FeSi2O5 (Cccm, No. 66); r²SCAN+U; mean atomic volume: 14.5 Å3/atom
GaB4N5 (P3, No. 143); r2SCAN meta-GGA; mean atomic volume: 6.9 Å3/atom
NaCa3Mg8P7S (P3m1, No. 156); HSE06 hybrid DFT; mean atomic volume: 21.7 Å3/atom
Hf2OsRh (P4/mmm, No. 123); r2SCAN meta-GGA; mean atomic volume: 17.1 Å3/atom
W2Si3As3S4 (P-6); r²SCAN+D4; mean atomic volume: 21.4 Å3/atom
BaLaOF3 (P4/nmm, No. 129); r2SCAN meta-GGA; mean atomic volume: 17.8 Å3/atom
Fe11Co12B6 (Fm-3m); r2SCAN meta-GGA; mean atomic volume: 10.0 Å3/atom
Li2Cd (P6222, No. 180); r2SCAN meta-GGA; mean atomic volume: 18.2 Å3/atom
Sr2Sb2O7 weberite; r2SCAN meta-GGA; mean atomic volume: 13.6 Å3/atom
ScHfIr2BiTe (I-4, No. 82); r2SCAN meta-GGA; mean atomic volume: 21.5 Å3/atom
Li2CaB3 (Cmcm, No. 63); rev-vdW-DF2; mean atomic volume: 12.8 Å3/atom
Zr6NbN8 (Amm2, No. 38), spin polarisation off; r2SCAN meta-GGA; mean atomic volume: 12.5 Å3/atom
HfCdP2 (P3m1); r²SCANh; mean atomic volume: 21.8 Å3/atom
layered alpha-LiAlO2; r2SCAN meta-GGA; mean atomic volume: 8.0 Å3/atom; vs lab value: LiAlO2 (P41212): volume 10.52 Å³/atom (diffraction)
Cs2AlTi2BO8 (Pna21, No. 33); r2SCAN meta-GGA; mean atomic volume: 17.2 Å3/atom
full-Heusler Fe2TiGe; DFT (PBEsol); mean atomic volume: 11.7 Å3/atom
L10 MnIr (P4/mmm, No. 123); r2SCAN meta-GGA; mean atomic volume: 13.6 Å3/atom; vs lab value: volume 13.53 Å³/atom (diffraction)
CoNi (I41/amd, No. 141); r2SCAN meta-GGA; mean atomic volume: 10.6 Å3/atom
V3GeC (Cmcm, No. 63); r2SCAN meta-GGA; mean atomic volume: 11.9 Å3/atom
Sr3Nb4O9 (C2/m, No. 12); DFT (PBEsol); mean atomic volume: 14.5 Å3/atom
TlRhSe2 (R-3m, No. 166); r2SCAN meta-GGA; mean atomic volume: 22.8 Å3/atom
ZrWRe2N6 (C2221, No. 20), spin polarisation off; r2SCAN meta-GGA; mean atomic volume: 11.4 Å3/atom
BaSbTe3 (P21/c, No. 14); r2SCAN meta-GGA; mean atomic volume: 37.2 Å3/atom; vs lab value: BaSbTe3 (P212121): volume 35.51 Å³/atom (diffraction)
BeBCN3 (P1); rev-vdW-DF2; mean atomic volume: 9.0 Å3/atom